Simulation summary

| crystal | symmetry | system | functional | remark | result | expt. |
|---|---|---|---|---|---|---|
| AlNbCN | P3m1 | neutral niobium interstitial (Nb$_{\mathrm{i}}$), 36-atom host supercell | HISS | - | DOS within ~0.4 eV of E$_{F}$ 0.174 states/eV per atom | - |
| NbNi(110) surface | P4/mmm | slab thickness = 7.6 Å | HISS+SOC | - | vacuum work function 4.0 eV | - |
| Sr$_{2}$Pt$_{4}$Ga$_{3}$Si | C222 | germanium substituting for gallium (GeGa) (4-fold site), 1 out of 9 | DFT (r2SCAN) | - | DOS within ~0.4 eV of E$_{F}$ 0.406 states/eV per atom | - |
| Pt$_{3}$SSe$_{3}$Te$_{2}$ | Cm | - | DFT-PBEsol | - | length of lattice vector a 19.86 Å; lattice parameter b 3.826 Å; lattice constant c 4.974 Å; calculated density 9.752 g cm⁻³; average nearest-neighbor distance 2.516 Å; β angle of the conventional unit cell 90.73 ° | - |
| Rh$_{5}$Sn$_{7}$ | I4mm | neutral tin-on-rhodium antisite (SnRh) (10-fold site), in the tin-rich limit, using a cell of 36 atoms | r2SCAN+rVV10 | - | formation energy 1.1 eV | - |
| Hf$_{2}$ZrInC | P4/mmm | neutral hafnium-site vacancy (VHf), 30-atom host supercell | hybrid DFT (HSE06) | - | DOS within ~0.4 eV of E$_{F}$ 0.390 states/eV per atom | - |
| Zr$_{4}$S$_{5}$SeTe$_{2}$ | Pm | ultrathin sheet, 1 monolayer | rVV10 | - | DOS within ~0.2 eV of E$_{F}$ 0.175 states/eV per atom | - |
| Sr$_{2}$Pd$_{2}$Au$_{2}$As$_{2}$BiSb | Imma | - | DFT (r2SCAN) | - | ΔH$_{f}$ -0.7 eV atom⁻¹ | - |
| Ag$_{2}$Al$_{2}$S$_{2}$TeSe | P1 | - | hybrid DFT (HSE06) | - | atomic volume 24 Å3/atom | - |
| Cr3Si-type Nb$_{3}$Pt | - | scandium substituting for platinum (ScPt), 1 out of 8 | MS-PBEl | - | DOS within ~0.4 eV of E$_{F}$ 0.992 states/eV per atom | - |
| HfVO$_{4}$(001) surface | P2$_{1}$/c | slab thickness = 4.9 Å | DFT-PBEsol | - | net spin moment 0.2 μB/atom | - |
| V$_{3}$Co$_{7}$(100) surface | C2/m | slab thickness = 6.2 Å | r2SCAN+rVV10 | doubtful | vacuum work function 4.1 eV | - |
| Ti$_{3}$TaSn$_{2}$ | P$\bar{3}$m1 | neutral tin-on-tantalum antisite (SnTa), 54 atoms per supercell, pure elements as reference | DFT (r2SCAN) | - | formation energy 1.3 eV | - |
| MoNi2 | P6/mmm | (11-20) surface, 10.1 Å film | hybrid DFT (HSE06) | - | vacuum work function 4.8 eV | - |
| RbKNaCuF$_{6}$ | F$\bar{4}$3m | - | PBEsol+U | doubtful: it includes the strain energy of another functional's geometry | mixing energy relative to K$_{2}$NaCuF$_{6}$ and Rb$_{2}$NaCuF$_{6}$ in the Fm$\bar{3}$m structure 1.352 meV per atom | - |
| Pb$_{5}$S$_{2}$Se$_{2}$Te | Cm | tin substituting for lead (SnPb) (next to 3 S and 3 Se), 1 out of 15 | DFT (r2SCAN) | - | substitution energy 0.6 eV | - |
| CaMg2CdTe4 | I4/mmm | - | DFT-PBEsol | - | isotropic shear modulus μ (Hill approximation) 27.03 GPa; Hill Young's modulus E$_{H}$ 68.34 GPa; elastic stiffness constant C$_{11}$ 93.53 GPa; elastic stiffness constant C$_{12}$ 22.98 GPa; elastic stiffness constant C$_{13}$ 26.25 GPa; elastic stiffness constant C$_{33}$ 97.04 GPa | - |
| Sn2Ge2S6SeTe | Cm | - | DFT-PBEsol | - | mixing energy relative to Sn$_{4}$S$_{6}$SeTe and Ge$_{4}$S$_{6}$SeTe in the R3m structure 11.15 meV per atom | - |
| zinc-blende SnC | F-43m | - | MACE-MPA-0 (machine-learned potential) | - | atomic volume 16 Å3/atom | - |
| Mn$_{3}$Fe$_{2}$Co$_{6}$Ge | Imm2 | - | DFT-PBEsol | - | atomic volume 11 Å3/atom | - |
| K2UO4 | I4/mmm | - | DFT-PBEsol | - | length of lattice vector a 4.318 Å; lattice constant c 13.17 Å | a = 4.332, c = 13.138 Å (K2NiF4 type) |
| PuTa$_{2}$Rh$_{9}$ | P$\bar{3}$m1 | - | PBEsol+SOC | - | net spin moment 0.2 μB/atom | - |
| (100) Al1 Ga1 Se4 Sr1 surface | P4/nbm | 7.7 Å slab | DFT (LDA) | - | ionization potential 6.3 eV | - |
| PdHg(001) surface | P2$_{1}$3 | slab thickness = 10.4 Å | hybrid DFT (HSE06) | - | calculated E$_{gap}$ 0.0 eV | - |
| Ti3AuH3 | Pm-3n | Sb substituting for Au, 1 in 4 | DFT-PBEsol | - | DOS within ~0.4 eV of E$_{F}$ 0.559 states/eV per atom | - |
| Mg$_{2}$ZrTi(110) surface | P4mm | slab thickness = 6.3 Å | hybrid DFT (HSE06) | - | vacuum work function 3.4 eV | - |
| Ti$_{4}$CoAl$_{3}$ | Cm | - | DFT (r2SCAN) | - | length of lattice vector a 10.55 Å; lattice parameter b 3.020 Å; lattice constant c 9.095 Å | - |
| TlSnBr3 | R3c | - | DFT (r2SCAN) | - | calculated widest DOS gap near the Fermi level E$_{F}$ 1.597 eV; calculated ε(lowest unoccupied) − ε(highest occupied) 1.597 eV | - |
| BaBiO3 | R3 | - | hybrid DFT (HSE06) | - | length of lattice vector a 6.092 Å; lattice constant c 16.85 Å | - |
| CaRuCoSi$_{2}$ | I$\bar{4}$m2 | neutral cobalt interstitial (Co$_{\mathrm{i}}$), 25-atom host supercell | DFT (r2SCAN) | - | maximum host-atom displacement 0.347 Å | - |
| LaZrCu(001) surface | Cmcm | slab thickness = 12.3 Å | DFT-PBEsol | - | surface formation energy 1.3 J/m2 | - |
| FeCoNi | P4/mmm | - | optPBE-vdW | - | net spin moment 1.6 μB/atom | Fe0.3333Co0.3333Ni0.3333 (alloy, Fm-3m): saturation moment per atom = 1.7 μB (5 K, SQUID magnetometry) |